Simulation summary

[PET-OMAD-S (machine-learned potential)] ordered InP₀.₅Sb₀.₅ [P4̄m2, #115]: mean atomic volume = 29.7 Å3/atom
[LDA] indium(II) sulfide (InS) [P6₃mc, #186]: mean atomic volume = 26.4 Å3/atom [observed: InS (Pnnm): volume = 23.29 Å³/atom (diffraction)]
[PBEsol] AlGaO₃ [R3̄, #148], pressurized to 4.5 GPa: mean atomic volume = 9.0 Å3/atom
[SevenNet-l3i5 (machine-learned potential)] Ni₃PtGe₂Si₂ [Pm, #6]: mean atomic volume = 13.7 Å3/atom
[PBE] ordered KBr₀.₅I₀.₅ [P4/mmm, #123]: mean atomic volume = 37.0 Å3/atom
[PBE] ordered GaAs₀.₄Sb₀.₆ [R3m, #160], -3% uniaxial strain parallel to [0001]: mean atomic volume = 27.0 Å3/atom
[PBEsol] Mo₂WN₃ [P3̄m1, #164], under biaxial strain of +3% in the (0001) plane: mean atomic volume = 10.3 Å3/atom
[PET-MAD-S 1.6 (machine-learned potential)] rutile MgF2 [P42/mnm], at 10 GPa: mean atomic volume = 10.0 Å3/atom [observed: MgF2 (P42/mnm) at ambient pressure: volume = 10.88 Å³/atom (diffraction)]
[vdW-DF-cx] BiInAg₉Au [Pm, #6]: mean atomic volume = 18.5 Å3/atom
[PET-OMat-S (machine-learned potential)] Ir₂Co₃Si₁₀ [R3̄m, #166]: mean atomic volume = 14.0 Å3/atom
[PBE] ScAu2 [I4/mmm]: mean atomic volume = 18.7 Å3/atom
[PET-MAD-S 1.6 (machine-learned potential)] ordered Cd₀.₅Zn₀.₅S₀.₅Se₀.₅ [P3m1, #156], under biaxial strain of +1.5% in the (0001) plane: mean atomic volume = 24.5 Å3/atom
[PBE] Ni₂Co₃Si₁₀ [Immm, #71], +2.4% uniaxial strain parallel to [100]: mean atomic volume = 13.1 Å3/atom
[PBE] Ti₂ZrBa₃O₉ [Pmm2, #25], pressurized to 4 GPa: mean atomic volume = 13.6 Å3/atom
[rigid-ion Morse (force field)] MgZnO2 [Pmn21], +2% biaxial strain in the (001) plane: mean atomic volume = 11.8 Å3/atom
[PBE] CdPd₂Li [Fm3̄m, #225]: mean atomic volume = 15.9 Å3/atom
[MACE-MPA-0 (machine-learned potential)] ordered AlP₀.₆As₀.₄ [R3m, #160]: mean atomic volume = 21.7 Å3/atom
[r²SCAN+rVV10] hexagonal caesium magnesium chloride: mean atomic volume = 27.3 Å3/atom
[PBE+D3] Al₅NP₄ [Imm2, #44]: mean atomic volume = 18.3 Å3/atom
[PBEsol] Al₃Ta₂C₄ [P6₃/mmc, #194]: mean atomic volume = 11.1 Å3/atom
[PBEsol] AlInO₃ [R3c, #161]: mean atomic volume = 10.2 Å3/atom
[PET-MAD-S 1.6 (machine-learned potential)] corundum-type In2O3 [R-3c], -0.8% biaxial strain in the (0001) plane: mean atomic volume = 12.6 Å3/atom [observed: unstrained In2O3 (R-3c): volume = 12.61 Å³/atom (diffraction)]
[CHGNet 0.3.0 (machine-learned potential)] TiBiSc2O6 [R3]: mean atomic volume = 12.7 Å3/atom
[PBEsol] ZnHg₂Te₃ [C2, #5], under biaxial strain of +2% in the (100) plane: mean atomic volume = 29.1 Å3/atom